First-principles data

Within HSE06@PBE, Ca2BiTaO6 [I4/m] (at 2.5 GPa) is found to have a theoretical smallest direct gap of 3.699 eV.
Ag3LiS2 [Ibam] (+1.5% uniaxial strain along [100]) was studied in DFT (LDA), where its theoretical smallest direct gap equals 1.391 eV.
cubic spinel cadmium indate (with the lattice vectors of ZnIn2O4) was studied in vdW-DF-cx, where its theoretical smallest direct gap equals 1.308 eV.
rhombohedral ordered Mg0.5Cd0.5S [R-3m, no. 166] ((0001)-plane biaxial strain: +0.75%) was studied in DFT-PBEsol, where its theoretical smallest direct gap equals 1.395 eV.
monoclinic ordered Hf0.5Ti0.5O2 [Pc, no. 7] (under uniaxial strain of -0.75% in the [001] direction) was studied in hybrid DFT (HSE06), where its theoretical smallest direct gap equals 5.112 eV.
Zn2SnSiO6 [R3] (+3% biaxial strain in the (11-20) plane) was studied in DFT (LDA), where its theoretical smallest direct gap equals 1.665 eV.
Within GFN1-xTB (tight binding), monoclinic ordered Si2.5Ge0.5N4 [Pm, no. 6] (under uniaxial strain of -0.75% in the [100] direction) is found to have a theoretical smallest direct gap of 5.144 eV.
Within PBE+D3(BJ), In4BP5 [Cm] (+2% biaxial strain in the (001) plane, other dimensions held) is found to have a theoretical smallest direct gap of 0.556 eV.
Within DFT-PBEsol, trigonal cesium hexafluorotitanate [P-3m1, no. 164] is found to have a theoretical smallest direct gap of 5.038 eV.
monoclinic ZrSi5N8 [Pm, no. 6] was studied in HSE06@PBE, where its theoretical smallest direct gap equals 4.091 eV.
SrTi2GeO6 [P4/mmm] (at 2 GPa) was studied in DFT-PBEsol, where its theoretical smallest direct gap equals 2.171 eV.
orthorhombic CsCaI2Br [Pmmm, no. 47] (+2% biaxial (001) strain at constant perpendicular cell length) was studied in DFT-PBEsol, where its theoretical smallest direct gap equals 3.495 eV.
Within PBE0@PBE, a 2D form of In4Ga2Se5S (biaxially strained in plane by +1.5%) is found to have a theoretical smallest direct gap of 3.011 eV.
Within PBE+D3(BJ), hexagonal ordered Al0.25Ga0.75BNP [P-6m2, no. 187] ((0001)-plane biaxial strain: +1%) is found to have a theoretical smallest direct gap of 0.479 eV.
Within PBEsol0, triclinic Ag4TeO5 [P-1, no. 2] ((010)-plane biaxial strain: +2%) is found to have a theoretical smallest direct gap of 1.749 eV.
Within HSE06@PBE, monoclinic ordered Ge0.25Si0.75O2 [P2/m, no. 10] is found to have a theoretical smallest direct gap of 5.901 eV.
InAlN2 [R-3m] was studied in DFT-PBE, where its theoretical smallest direct gap equals 2.317 eV. When Al0.5In0.5N (alloy, wurtzite, P63mc) is measured, the optical gap is 2.56 eV (film, sputtered on sapphire, degenerate n-type 10^20-10^21 cm-3, Burstein-Moss shifted).
Within HSE06@PBE, HgZnSSe [R3m] (-1% uniaxial strain along [0001]) is found to have a theoretical smallest direct gap of 1.232 eV.
trigonal CdSnPbCl6 [P312, no. 149] was studied in HSE03, where its theoretical smallest direct gap equals 2.468 eV.
Within HSE06@PBE, monoclinic ordered ZnSe0.75Te0.25 [Cm, no. 8] (under uniaxial strain of +1% in the [010] direction) is found to have a theoretical smallest direct gap of 1.698 eV.
Within hybrid DFT (HSE06), perovskite lanthanum scandate (under uniaxial strain of -1.5% in the [001] direction) is found to have a theoretical smallest direct gap of 5.963 eV. Experiment gives unstrained LaScO3 (Pnma) a band gap of 6.0 eV (onset of optical conductivity).
orthorhombic ordered Cd0.5Zn0.5S0.5Se0.5 [Pmm2, no. 25] was studied in r2SCANh, where its theoretical smallest direct gap equals 2.048 eV. Experiment gives Cd0.5Zn0.5S0.5Se0.5 (wurtzite, P63mc) a band gap of 2.45 eV (film, 300 K, optical transmission).
stannite silver zinc tin sulfide (shear strain of +1.8% between the [110] and [001] directions) was studied in hybrid DFT (HSE06), where its theoretical smallest direct gap equals 1.204 eV.
tetragonal water [P42nm, no. 102] was studied in HSE06@PBE, where its theoretical smallest direct gap equals 7.336 eV. Measurements on H2O (ice, P63/mmc) find an optical gap of 7.4 eV (ultraviolet absorption edge).
hexagonal tin carbide [P63/mmc, no. 194] was studied in SCAN (remark: doubtful: the gap is so narrow that the bands may be crossed or inverted), where its theoretical smallest direct gap equals 1.199 eV.
Within DFT-PBE, 2H-LiNbS2 [P63/mmc, no. 194] is found to have a theoretical smallest direct gap of 1.566 eV.
TlSe-type thallium monosulfide (under 2 GPa pressure) was studied in HSEsol, where its theoretical smallest direct gap equals 1.320 eV. Experimentally, TlS (TlS II, α-NaFeO2 type, R-3m) has an optical gap of 1.0 eV (298 K, high-pressure phase retained at ambient pressure, uncertainty 0.1 eV, optical absorption).
orthorhombic ordered Ga0.75Al0.25Sb [Pmm2, no. 25] was studied in HSE06@PBE (remark: doubtful: the step to a band edge, which was taken from another method's bands, may not hold here), where its theoretical smallest direct gap equals 0.969 eV.
Within HSE06@PBE, orthorhombic RbCaBr2I [Pmma, no. 51] (uniaxially strained by +2.4% along [001], zero transverse strain) is found to have a theoretical smallest direct gap of 4.315 eV.
Within rev-vdW-DF2, monoclinic ZrPtS2Se2 [P2/m, no. 10] is found to have a theoretical smallest direct gap of 0.520 eV.
monoclinic ordered SnS1.25Se0.5Te0.25 [Cm, no. 8] (+2.25% biaxial (001) strain at constant perpendicular cell length) was studied in DFT-PBEsol (remark: doubtful: the gap is so narrow that the bands may be crossed or inverted), where its theoretical smallest direct gap equals 0.126 eV.
Within hybrid DFT (HSE06), wurtzite aluminum nitride [P63mc, no. 186] ((10-10)-plane biaxial strain: -0.8%) is found to have a theoretical smallest direct gap of 5.619 eV. Experiment gives unstrained AlN (2H, P63mc) a band gap of 6.2 eV (direct).